Formula; Space group; Case; Theory; Remark; Result; experiment
CaZn2MnN16H32Cl8; P2/m; -; r2SCAN+rVV10; -; calculated bandgap energy 3.11 eV; -
(001)-oriented R-Nb2O5 surface; -; -; r2SCAN+rVV10; -; surface energy 0.77 J m⁻²; -
Cs3NbTeS3; P1; ISPIN = 1; r2SCAN+rVV10; -; "crystallographic density Dx 3.90 g cm⁻³; energy of cohesion 3.99 eV per atom"; -
Ti7V2Sn2C8; P3m1; -; DFT (r2SCAN); -; atomic volume 11.6 A^3/atom; -
(001)-oriented CsIn2GaTh3Te3 surface; Cm; alternative slab cut; r2SCAN+rVV10; -; surface energy 0.45 J m⁻²; -
La2Mo3O12; P-421m; -; PBE0; -; DFT-PBE0 energy gap Eg 5.98 eV; La2Mo3O12 (crystalline La2Mo3O12 with isolated MoO4 tetrahedra, C2/c): band gap = 3.6 eV (powder, diffuse reflectance)
MnV2O3; Cmcm; -; hybrid DFT (HSE06); -; calculated minimum direct band gap 2.84 eV; -
CaLaBiO2F4; P3m1; -; PBE0; -; atomic volume 15.1 A^3/atom; -
Ir5Be3Si2; P212121; -; DFT (r2SCAN); -; calculated bandgap energy 0.00 eV; -
Pb5Ru8O26; R-3m; -; DFT (r2SCAN); -; "max. atomic moment 1.07 μ_B; μ_0M_s 0.00 T; unsigned degree of spin polarisation at EF 0.00 %"; -
NdTa3O9; Pmc21; -; DFT (r2SCAN); -; "crystallographic density Dx 7.72 g cm⁻³; formation energy with respect to competing phases 26 meV atom⁻¹"; -
Si2Se3S; P21; -; r2SCAN+rVV10; -; atomic volume 25.9 A^3/atom; -
(103)-oriented SrPd2Bi2 surface; I4/mmm; -; DFT-PBEsol; -; surface energy 0.40 J m⁻²; -
SrTi4(PO4)6; R-3; neutral oxygen vacancy (V_{O}), oxygen chemical potential at its upper limit; r2SCAN+U; -; E_f 4.84 eV; -
MgGa2SiN4; I-42m; -; DFT (r2SCAN); -; "elongation of the crystal's equilibrium form 1; Wulff shape flatness 1.01; area fraction of the dominant facet family in the Wulff shape 62 %; mean surface energy of the equilibrium morphology 2.18 J m⁻²; E_form (5 nm NP) -0.777 eV per atom; sphericity (Wulff construction) 0.91"; -
CaFeTeO6; P312; -; r2SCAN+U; the magnetic order is undecided; magnetic moment per atom 0.44 μB per atom; -
InP3; R-3m; -; r2SCAN+rVV10; -; atomic volume 20.0 A^3/atom; volume = 19.79 Å³/atom (diffraction)
MgCdNiO4; Imma; -; DFT (r2SCAN); -; atomic volume 11.1 A^3/atom; -
NaWO3; P4/mbm; (102) surface; DFT (r2SCAN); -; work function 3.07 eV; -
Cr; Im-3m; -; DFT (r2SCAN); -; "crystallographic density Dx 6.65 g cm⁻³; energy of cohesion 3.49 eV per atom; DOS at the Fermi level 0.103 per eV per atom"; density = 7.19 g/cm³ (at STP), cohesive energy = 395 kJ/mol (bcc)
(110)-oriented NbO-type MoN surface; -; -; DFT (r2SCAN); -; surface energy 1.92 J m⁻²; -
Ca2Al2O5; Pmna; -; hybrid DFT (HSE06); -; calculated minimum direct band gap 2.62 eV; -
Li5Y5Al4Si2P4N20; I-4; -; DFT (r2SCAN); -; "crystallographic density Dx 4.03 g cm⁻³; formation energy with respect to competing phases 52 meV atom⁻¹; energy of cohesion 5.38 eV per atom"; -
TiNb2S9; P21/m; -; r2SCAN+rVV10; -; E_f -1.03 eV per atom; -